Computed values

* chalcopyrite NaPN2 (space group I-42d): GGA-PBEsol cell length a 4.967 angstrom, c-axis lattice parameter 7.011 angstrom, density ρ 3.148 g/cm^3, nearest-neighbor distance averaged over all atoms 1.833 angstrom, shortest P–neighbor distance in the first coordination shell 1.644 angstrom, largest P–ligand distance in the first coordination shell 1.644 angstrom [observed: a = 4.972, c = 6.976 Å (quoted from Landskron et al.)]
* NaAgB2Se4 (space group I422): GGA-PBEsol cell length a 7.207 angstrom, c-axis lattice parameter 5.584 angstrom, density ρ 5.364 g/cm^3, nearest-neighbor distance averaged over all atoms 2.256 angstrom, shortest Ag–neighbor distance in the first coordination shell 2.792 angstrom, largest Ag–ligand distance in the first coordination shell 3.075 angstrom